DFT results

FeCrF$_{7}$ (Imma)
functional: r²SCAN+U
net spin moment: 0.00 μ_B/atom

Li$_{2}$FeO$_{4}$ (I$\bar{4}$2d)
functional: GGA-PBE
net spin moment: 0.00 μ_B/atom

silver(II) fluoride (Cmmm)
functional: r²SCAN
net spin moment: 0.00 μ_B/atom

Zr$_{4}$RuRh (I422)
functional: r²SCAN
net spin moment: 0.00 μ_B/atom

KSi$_{2}$BO$_{6}$ (P1)
functional: GGA-PBEsol
net spin moment: 0.00 μ_B/atom

sodium bismuth sulfide (R$\bar{3}$m)
functional: GGA-PBE
theoretical E$_{g}$ (direct): 1.62 eV
experiment: NaBiS2 (alloy, Fm-3m): band gap 1.4 eV (nanostructure, optical absorption)

MnNbO$_{3}$ (Im$\bar{3}$), double counting: following, kelvin: 600
functional: PBEsol+DMFT at 600 K, paramagnetic
maximum single-axis long-lived local moment of the paramagnetic phase from DMFT: 4.9 μB
largest single-axis instantaneous local moment from dynamical mean-field theory: 4.94 μB

FeCrVO$_{7}$ (C2/m)
functional: r²SCAN+U
heat of formation: -1.86 eV atom⁻¹

Co₂GeSiZn (No. 156)
functional: r²SCAN
atomic volume: 12.6 Å³ per atom

PbFeO(BO3) (Pnma)
functional: r²SCAN
highest magnetic moment on any atom: 3.64 μB
volume magnetization μ$_{0M}$: 0.00 T
ferromagnetic stabilization energy relative to the lowest competing magnetic order: -243 meV per magnetic atom

ThCrAsN (P4/nmm)
functional: r²SCAN
atomic volume: 18.6 Å³ per atom

LiCu2S2 (R3m)
functional: the learned potential PET-MAD, at its own relaxed structure and not DFT's
MLIP-relaxed volume: 16.45 Å³ per atom
E$_{f}$ (MLIP energies, MLIP-relaxed geometries): -0.623 eV atom⁻¹
ΔE$_{MLIP}$ vs. competing phases (all phases MLIP-relaxed): 23 meV/atom